DFT results

crystal	symmetry	system	method	result	lab value
In5AlP4Bi2	No. 156	-	DFT (LDA)	density of states N(E) averaged over approximately EF ± 0.4 eV 0.164 states/eV per atom	-
CaLaAlSi	No. 38	-	WC	density of states N(E) averaged over approximately EF ± 0.4 eV 0.616 states/eV per atom	-
Sc2CoGa	No. 123	-	DFT-PBEsol	density of states N(E) averaged over approximately EF ± 0.4 eV 0.551 states/eV per atom; spin polarisation near the Fermi level 7.80 %; maximum phonon frequency at Γ (simulation cell) 278.9 cm⁻¹; highest spin moment of any atom 0.730 μB	-
HfPt6Si4	No. 187	-	hybrid DFT (HSE06)	density of states N(E) averaged over approximately EF ± 0.4 eV 0.227 states/eV per atom	-
AlB2-type MgB2	P6/mmm	-	DFT (r2SCAN)	density of states N(E) averaged over approximately EF ± 0.4 eV 0.213 states/eV per atom; unscreened plasma energy averaged over polarisation directions 7.088 eV; intraband plasma frequency ωp (E ∥ ab) 7.255 eV; intraband plasma frequency ωp (E ∥ c) 6.742 eV; mean ρ0 × λ over crystal directions 9.313 10⁻¹⁶ Ω m²; basal-plane ρλ 8.634 10⁻¹⁶ Ω m²	plasma energy 6.3 eV (roughly, along c, from the spectral weight below 1.7 eV, at room temperature, by ellipsometry and reflectivity, on a single crystal), plasma energy 6.3 eV (in the basal plane, 295 K, ellipsometry and reflectivity)
Zr3Ti5N4	No. 44	-	hybrid DFT (HSE06)	density of states N(E) averaged over approximately EF ± 0.4 eV 0.352 states/eV per atom; VRH shear modulus G 115.3 GPa; VRH-averaged elastic modulus E 291.6 GPa; maximum phonon frequency at Γ (simulation cell) 614.8 cm⁻¹; mixing energy relative to Zr2N and Ti2N in the P42/mnm structure 51.06 meV atom⁻¹; Voigt-Reuss-Hill Poisson ratio ν_VRH 0.265	-
Ir6Zn3ZrAl2	No. 71	-	DFT-PBEsol	density of states N(E) averaged over approximately EF ± 0.4 eV 0.243 states/eV per atom	-
Mg5CdZn4Sn2	I4/mmm	+2.4% biaxial strain in the (001) plane, other dimensions held	DFT-PBEsol	density of states N(E) averaged over approximately EF ± 0.4 eV 0.358 states/eV per atom; strain energy 7.458 meV atom⁻¹; average in-plane normal stress (+ tensile, − compressive) 2.434 GPa	-